Computed values

GGA-PBE run on SnVGe2 (space group Pmm2) finished: formation energy = 0.5 eV per atom
r²SCAN run on D022 vanadium trialuminide finished: formation energy = -0.3 eV per atom [experiment: formation enthalpy -111 kJ/mol, or -0.288 eV per atom (at 298 K, by calorimetry)]
TPSS run on cubic vanadium nitride finished: formation energy = -1.0 eV per atom [experiment: formation enthalpy -218 kJ/mol (face centred cubic)]
GGA-PBE run on Fe2TlSb2 (space group I4cm) finished: formation energy = 0.3 eV per atom
PBE+D3(BJ) run on TiSeTe (space group P-6m2) finished: formation energy = -0.8 eV per atom
GGA-PBE run on HfZrTiN3 (space group I4mm) (remark: doubtful: it includes the strain energy of another functional's geometry) finished: formation energy = -1.7 eV per atom
GGA-PBE run on CoAuAg2 (space group Pmm2) finished: formation energy = 0.2 eV per atom
PET-OMAD-S (machine-learned potential) run on NbSiC2 (space group P63mc) finished: formation energy = 0.1 eV per atom
GGA-PBE run on niobium dioxide (space group I41/amd) (remark: doubtful: it includes the strain energy of another functional's geometry) finished: formation energy = -2.5 eV per atom [experiment: NbO2 (I41/a): formation enthalpy -796.2 kJ/mol (298 K)]
SevenNet-0 (machine-learned potential) run on YCu3Se3 (space group R-3) finished: formation energy = -0.7 eV per atom
GGA-PBEsol run on LaFePS (space group P4/nmm) finished: formation energy = -1.2 eV per atom
GGA-PBEsol run on Bi3SbS6, 2D form finished: formation energy = -0.3 eV per atom
PBE+U run on Zn4RhFeO7 (space group P63/mmc) finished: formation energy = -1.6 eV per atom
LDA run on ZrTaC2 (space group R-3m) (remark: doubtful: it includes the strain energy of another functional's geometry) finished: formation energy = -0.9 eV per atom
GGA-PBE run on Dy3Ni6Si2 (space group Im-3m) finished: formation energy = -0.7 eV per atom
GGA-PBE run on cerium hexaboride (space group Pm-3m) finished: formation energy = -0.5 eV per atom [experiment: formation enthalpy -351.6 kJ/mol (298 K)]
GGA-PBEsol run on diplatinum silicide (space group Pnnm) finished: formation energy = -0.5 eV per atom [experiment: Pt2Si (I4/mmm): formation enthalpy -213 kJ/mol (298 K)]
PBE+D3(BJ) run on InAlPSb (space group Pmm2) (remark: doubtful: it includes the strain energy of another functional's geometry) finished: formation energy = -0.2 eV per atom
LDA run on PbSi2CGe2 (space group Imm2) finished: formation energy = 0.3 eV per atom
GGA-PBE run on YRu2P2 (space group I4/mmm) (remark: doubtful: it includes the strain energy of another functional's geometry) finished: formation energy = -1.0 eV per atom
PET-OMat-S (machine-learned potential) run on Ta3NiC4 (space group Immm) finished: formation energy = -0.2 eV per atom
GGA-PBEsol run on Cd2ZnSeTe2 (space group P3m1) finished: formation energy = -0.4 eV per atom
GGA-PBEsol run on Cs2Sn4Cl5Br5 (space group Cm) (remark: doubtful: it includes the strain energy of another functional's geometry) finished: formation energy = -1.3 eV per atom
GGA-PBE run on SeMoO6 (space group Cmmm) finished: formation energy = -1.0 eV per atom
GGA-PBEsol run on LiBiTi2O6 (space group P4/mmm) (remark: doubtful: it includes the strain energy of another functional's geometry) finished: formation energy = -2.5 eV per atom
PET-OMat-S (machine-learned potential) run on niobium tetrabromide (space group C2/m) (remark: doubtful: it includes the strain energy of another functional's geometry) finished: formation energy = -1.0 eV per atom
PBE+U run on GdTiO3Cl (space group C2/m) finished: formation energy = -3.5 eV per atom
vdW-DF-C09 run on Ti2RhCu (space group P4/mmm) (remark: doubtful: it includes the strain energy of another functional's geometry) finished: formation energy = -0.4 eV per atom
GGA-PBE run on SnPSe3 (space group P21/c) finished: formation energy = -0.3 eV per atom
GGA-PBE run on Li8Fe3Pt3Si2 (space group R32) finished: formation energy = -0.3 eV per atom
PBE+D3(BJ) run on Hg2Mg2S3Se (space group P3m1) (remark: doubtful: it includes the strain energy of another functional's geometry) finished: formation energy = -0.8 eV per atom
RPBE run on SnGe2N4 (space group Imma) (remark: doubtful: it includes the strain energy of another functional's geometry) finished: formation energy = 0.4 eV per atom